Simulation summary

HfSiC2 (space group R3m) was studied in AM05, where its average volume per atom equals 12.9 A^3/atom.
chalcopyrite magnesium silicon phosphide (space group I-42d) was studied in PBE, where its average volume per atom equals 21.2 A^3/atom. In the lab, it shows a volume of 20.65 Å³/atom (diffraction).
Within LDA, GaAlIn2AsSb3 (space group Amm2) is found to have an average volume per atom of 29.5 A^3/atom.
antimony(III) telluride (space group R-3m) was studied in LDA, where its average volume per atom equals 31.4 A^3/atom. In the lab, Sb2Te3 (R-3m) shows a volume of 31.24 Å³/atom (diffraction).
Cu4Pd5Cr3 (space group Pmmn) was studied in PBE, where its average volume per atom equals 14.1 A^3/atom.
NiCo4Si10 (space group Immm) (under 2 GPa pressure) was studied in PBEsol, where its average volume per atom equals 12.4 A^3/atom.
Sb2SSeI2 (space group Pmn21) (-3% biaxial strain parallel to (001)) was studied in PET-MAD-S 1.6+D3(BJ) (machine-learned potential), where its average volume per atom equals 30.3 A^3/atom.
Within MACE-MPA-0 (machine-learned potential), NiPtCo2 (space group Cmmm) is found to have an average volume per atom of 12.4 A^3/atom.
PdCoSi2Ge2 (space group R-3m) was studied in PBEsol, where its average volume per atom equals 15.0 A^3/atom.
Within SevenNet-l3i5 (machine-learned potential), Ge2BiSbTe5 (space group P1) (P1 order with 67% unlike pairs) is found to have an average volume per atom of 33.2 A^3/atom.
In2Pt8Te (space group P4/mmm) (-1.5% biaxial strain parallel to (001)) was studied in MACE-MPA-0 (machine-learned potential), where its average volume per atom equals 17.3 A^3/atom.
AlZr3 (space group Pm-3n) was studied in PET-OMat-S (machine-learned potential), where its average volume per atom equals 21.2 A^3/atom. As measured, AlZr3 (Pm-3m) has a volume of 21.18 Å³/atom (diffraction).
TiGe2TaO6 (space group Fm-3m) was studied in SevenNet-l3i5 (machine-learned potential), where its average volume per atom equals 12.4 A^3/atom.
NbY3O7 (space group Cmmm) was studied in MACE-MPA-0+D3(BJ) (machine-learned potential), where its average volume per atom equals 13.7 A^3/atom.
Within SevenNet-l3i5 (machine-learned potential), PbTlCl2Br (space group Pmma) (under 1.5 GPa pressure) is found to have an average volume per atom of 34.1 A^3/atom.
Within PBEsol, Cd3PAs (space group Cmme) is found to have an average volume per atom of 24.3 A^3/atom.